First-principles data

We ran LDA on Sc4SeN3 (space group Pm-3m, no. 221) (remark: doubtful: it includes the strain energy of another functional's geometry) and found that its ΔH_f is -1.82 eV atom⁻¹.
When InAlAsSb (space group P3m1, no. 156) is calculated with PBEsol, the ΔH_f is -0.17 eV atom⁻¹.
We ran PBEsol on WGeC2 (space group R3m) and found that its ΔH_f is 0.61 eV atom⁻¹.
When plattnerite (PbO2) is calculated with LAK (remark: doubtful: it includes the strain energy of another functional's geometry), the ΔH_f is -1.08 eV atom⁻¹. In the lab, it shows a formation enthalpy of -66.12 kcal/mol (β, 298 K).
When WMoN2 (space group Imm2) is calculated with r2SCAN, the ΔH_f is -0.30 eV atom⁻¹.
When TiAgAl2 (space group P-6m2, no. 187) is calculated with PET-MAD-S 1.6 (machine-learned potential), the ΔH_f is -0.18 eV atom⁻¹.
We ran PET-OMAD-S (machine-learned potential) on V2AlC MAX phase and found that its ΔH_f is -0.58 eV atom⁻¹. In the lab, V2AlC (P63/mmc) shows a formation enthalpy of -188.3 kJ/mol (298 K, from measured equilibrium temperature).
When Ta2Nb3 (space group R-3m, no. 166) is calculated with PBE (remark: doubtful: it includes the strain energy of another functional's geometry), the ΔH_f is 0.02 eV atom⁻¹.
When TiTa2VC4 (space group P4/mmm, no. 123) is calculated with r2SCAN, the ΔH_f is -0.79 eV atom⁻¹.
We ran MACE-MPA-0 (machine-learned potential) on C15 TaV2 (space group Fd-3m, no. 227) and found that its ΔH_f is -0.13 eV atom⁻¹.
We ran r2SCAN on Ta2NbN3 (space group P-6, no. 174) and found that its ΔH_f is -1.35 eV atom⁻¹.
We ran LDA on 15R-SiC (space group R3m, no. 160) (remark: doubtful: it includes the strain energy of another functional's geometry) and found that its ΔH_f is -0.30 eV atom⁻¹. In experiments on it, the formation enthalpy is -65.6 kJ/mol (15R, 298 K).